Computed values

| Crystal | Space group | System | experiment | Theory | Remark | Result |
|---|---|---|---|---|---|---|
| D022 Ni₃V | I4/mmm | - | volume 11.14 Å³/atom (diffraction) | DFT (r2SCAN) | - | volume 11 Å3/atom |
| Ti₃ZrTe₈ | - | tellurium-site iodine (ITe) (next to 3 Ti) in a sheet, 1 out of 24 | - | mBEEF | doubtful | total spin magnetic moment of the cell 0.500 Bohr magnetons; highest spin magnetic moment among all atomic sites 0.101 Bohr magnetons |
| niobium dioxide (NbO₂) | P1̄ | (100) surface, 8.3 Å thick | - | DFT (r2SCAN) | - | work function Φ 4.1 eV |
| NbZrHf₆N₈ | P3m1 | nitrogen-site carbon (CN) (site 7 of 8), 12.5% C-doped | - | PBEsol+DMFT | - | maximum long-time d-shell magnetic moment in the paramagnetic phase 0.000 Bohr magnetons; largest instantaneous d-shell moment m_inst 1.580 Bohr magnetons |
| ZrOsAs | P-62m | (10-10) surface, 22.7 Å film | - | hybrid DFT (HSE06) | doubtful: it includes the strain energy of another functional's geometry | surface energy σ 2.2 J m⁻² |
| Ga₃InAsSb₃ | Pmm2 | - | - | SOGGA11 | - | calculated E_LUMO − E_HOMO 0.000 eV |
| PbIn₂ThTe₄ | P2/m | indium-site zinc (ZnIn) (site 1 of 2), 1 out of 8 | - | r2SCAN+rVV10 | - | calculated widest gap in the density of states around EF 0.201 eV; calculated E_LUMO − E_HOMO 0.000 eV |
| Nb₄Ti | C2/m | (001) surface, 8.3 Å thick | - | r2SCAN+D3(BJ)-ATM | - | work function Φ 3.6 eV |
| HgCd₂Mg₂Te₅ | Imm2 | (100) surface, 9.2 Å thick | - | DFT (PBEsol) | - | surface energy σ 0.3 J m⁻² |
| In₈N₅P₃ | Pm | neutral hydrogen interstitial (Hᵢ), periodic cell with 32 atoms | - | DFT (PBEsol) | - | near-Fermi-level density of states (DOS, window half-width ≈ 0.4 eV) 0.103 states/eV per atom |
| Zn₅S₃Se₂ | Imm2 | (100) surface, 5.8 Å thick | - | DFT (PBEsol) | - | E_vac − E_VBM 5.8 eV |
| Ta2Cr | I4/mmm | - | - | DFT (r2SCAN) | - | near-Fermi-level density of states (DOS, window half-width ≈ 0.4 eV) 1.065 states/eV per atom |
| Pt₄Rh₄W | I4/mmm | - | - | DFT (PBEsol) | - | c33 442.4 GPa; c44 182.3 GPa; Voigt-Reuss-Hill Poisson ratio ν_VRH 0.289; polycrystalline longitudinal elastic wave velocity vl 5.317 km s⁻¹; isotropic aggregate VS 2.896 km s⁻¹; Debye temperature (elastic) 396.0 K |
| uranium oxysulphide (UOS) | P4/nmm | (100) surface, 5.6 Å thick | - | DFT (r2SCAN) | doubtful: it includes the strain energy of another functional's geometry | surface energy σ 1.0 J m⁻² |
| Ba8Pd3P | R-3m | neutral P-on-Pd antisite, 24-atom cell | - | DFT (PBEsol) | - | near-Fermi-level density of states (DOS, window half-width ≈ 0.4 eV) 0.825 states/eV per atom |
| Al₃In₂P₃As₂ | Cm | phosphorus-site tin (SnP) (next to 4 Al), 11.1% Sn-doped | - | hybrid DFT (HSE06) | doubtful: the k-mesh, or the interpolation on it, may be too coarse | total spin magnetic moment of the cell 0.250 Bohr magnetons; highest spin magnetic moment among all atomic sites 0.064 Bohr magnetons |